DFT results

GW (G₀W₀@r²SCAN) gives Ag2SnSeTe2 (Cmc2_1) a calculated electronic band gap of 0.4 eV.
optPBE-vdW predicts that LaPt2Zn2 (Fmmm) has a calculated electronic band gap of 0.0 eV.
HSE06 hybrid DFT predicts that SrPH (R3m) has a calculated electronic band gap of 1.6 eV.
BLYP predicts that Ti2BN (Cmcm) has a calculated electronic band gap of 0.0 eV.
HSE06 hybrid DFT gives CsIrS2 (P-3m1) a calculated electronic band gap of 2.2 eV.
M08-SO predicts that cinnabar (mercuric sulfide) has a calculated electronic band gap of 4.3 eV. When it is measured, the band gap is 2.0 eV.
HSE06 hybrid DFT gives Ca2CdSbBi (Cmc21) (on the lattice of Ca2MgSbBi) a calculated electronic band gap of 0.7 eV.
HISS+SOC gives HfMoV4 (F-43m) a calculated electronic band gap of 0.0 eV.
HSE06 hybrid DFT gives La2AlTe (Cmcm) (same cell size and shape as La2InTe) a calculated electronic band gap of 0.0 eV.
HSE06 hybrid DFT predicts that CdMgSSe (R3m) has a calculated electronic band gap of 2.2 eV.
r2SCAN meta-GGA predicts that B2AsSb (P-4m2) (-2.25% [001] uniaxial strain, lateral dimensions fixed) has a calculated electronic band gap of 0.8 eV.
AM05 gives rhombohedral Ca3SiO5 (R3m) (-1.2% biaxial strain in the (10-10) plane) a calculated electronic band gap of 3.4 eV.
HSE06 hybrid DFT gives ordered In0.5Ga0.25Al0.25P (P-4m2) a calculated electronic band gap of 2.2 eV. Experimentally, In0.5Ga0.25Al0.25P (alloy, F-43m) has a band gap of 2.25 eV (disordered alloy, at direct-indirect crossover composition).
LDA+SOC gives IrPtO4 (Cmmm) a calculated electronic band gap of 0.0 eV.
PBEsol+D3(BJ) gives InAlPSb (Pmm2) (-3% biaxial strain in the (001) plane) a calculated electronic band gap of 0.1 eV.
HSE06 hybrid DFT gives germanium(IV) sulfide (P3_121) a calculated electronic band gap of 3.1 eV. As measured, GeS2 (amorphous) has an optical gap of 3.07 eV (298 K, Tauc gap).